Computed values

Compound & Symmetry & Method & Result & expt. \\
\hline
AlTaO$_{4}$ (aluminum tantalate) & I4$_{1}$md & r²SCAN & atomization energy per atom with SOC 6.91 eV per atom & - \\
Rb3NpSb2Te6 & C2/m & r2SCAN+rVV10 shifted to the HSE06 gap & theoretical E$_{onset}$ − E$_{g}$ 0.21 eV; direct-transition absorption onset at α = 10 × 10⁴ cm⁻¹ 2.26 eV; direct-transition absorption coefficient α(589 nm) 0.32 per μm; limiting efficiency of a 0.5-micrometre-thick solar cell based on the direct absorption spectrum 18.0 % & - \\
Mo$_{3}$Ta$_{2}$Ti$_{2}$ & C2/m & r²SCAN & C$_{abs}$/V of a small sphere in water (400–700 nm) 11 μm²/μm³; C$_{abs}$/V of a small sphere in water (700–1350 nm) 3.9 μm²/μm³ & - \\
YBiCr2O6 & R3 & HSE & theoretical minimum vertical gap between the valence and conduction bands 3.64 eV; theoretical fundamental gap including spin–orbit effects 3.17 eV & - \\
AlCu$_{2}$BSe$_{4}$ & I$\bar{4}$ & r2SCAN shifted to the HSE06 gap & theoretical E$_{onset}$ − E$_{g}$ 0.15 eV; direct-transition absorption onset at α = 10 × 10⁴ cm⁻¹ 3.37 eV; direct-transition absorption coefficient α(589 nm) 0.00 per μm; limiting efficiency of a 0.5-micrometre-thick solar cell based on the direct absorption spectrum 7.5 % & - \\
SnPtRhNi & F$\bar{4}$3m & r²SCAN & DOS(E$_{F}$) (with SOC) 0.80 per eV per atom & - \\
CrW$_{2}$V & P4/mmm & r²SCAN & C$_{abs}$/V of a small sphere in water (400–700 nm) 9.8 μm²/μm³; C$_{abs}$/V of a small sphere in water (700–1350 nm) 4.2 μm²/μm³ & - \\
CrInCl$_{4}$ & C2/c & r2SCAN+U+rVV10 & minimum chromium–chlorine bond distance d$_{min}$ 2.31 Å; minimum indium–chlorine bond distance d$_{min}$ 3.01 Å & - \\
C$_{7}$H$_{8}$OS$_{2}$ & Pca2$_{1}$ & r2SCAN+rVV10 & E$_{hull}$ 221 meV per atom; cohesive energy 4.60 eV per atom; mass density 1.61 g/cm³ & - \\
vacancy-ordered double perovskite Rb2TeCl6 & Fm-3m & r2SCAN+rVV10 shifted to the HSE06 gap & long-wavelength limit of the optical refractive index n$_{∞}$ 2.00; optical dielectric constant 3.99; index of refraction n for 589 nm light 2.10; reciprocal dispersive power 11; direct-transition absorption onset at α = 1 × 10⁴ cm⁻¹ 3.45 eV; theoretical E$_{onset}$ − E$_{g}$ 0.28 eV & refractive index = 1.867 (powder, at 589 nm, grain immersion in white light) \\
Bi$_{2}$CaO$_{5}$ & C2/c & r²SCAN & enthalpy of formation -1.59 eV per atom & - \\
Pd$_{4}$La$_{3}$Ge$_{2}$Si$_{2}$ & Immm & r²SCAN & interband part of Im ε(ω) at a photon energy of 3 eV 10; interband part of Im ε(ω) at a photon energy of 5 eV 7.7 & - \\
C$_{8}$H$_{5}$F$_{3}$N$_{2}$ & P3$_{2}$ & r2SCAN+rVV10 & bulk modulus B$_{0}$ 11 GPa & - \\
Mg4NiPt2 & R-3m & r²SCAN & optical reflectivity R at 450 nm 60 %; optical reflectivity R at 550 nm 56 %; optical reflectivity R at 633 nm 63 %; optical reflectivity R at 650 nm 66 % & - \\
Sc$_{6}$PN$_{2}$S$_{3}$ & C2/m & r²SCAN & single-crystal elastic constant C11 243 GPa; single-crystal elastic constant C12 50.3 GPa; single-crystal elastic constant C13 66.2 GPa; single-crystal elastic constant C22 246 GPa; single-crystal elastic constant C23 81.9 GPa; single-crystal elastic constant C33 226 GPa & - \\
ScZn$_{3}$Rb$_{2}$F$_{12}$ & R$\bar{3}$m & r²SCAN & unscreened free-carrier plasma energy ħω_p 1.35 eV; minimum unscreened plasma energy over polarizations 0.09 eV; lowest volume plasmon energy E$_{p}$ 1.26 eV; above-plasmon transparency window width 6.84 eV; solar absorptance of an opaque sample 85 %; visible light transmittance of a 10 nm film 95 % & - \\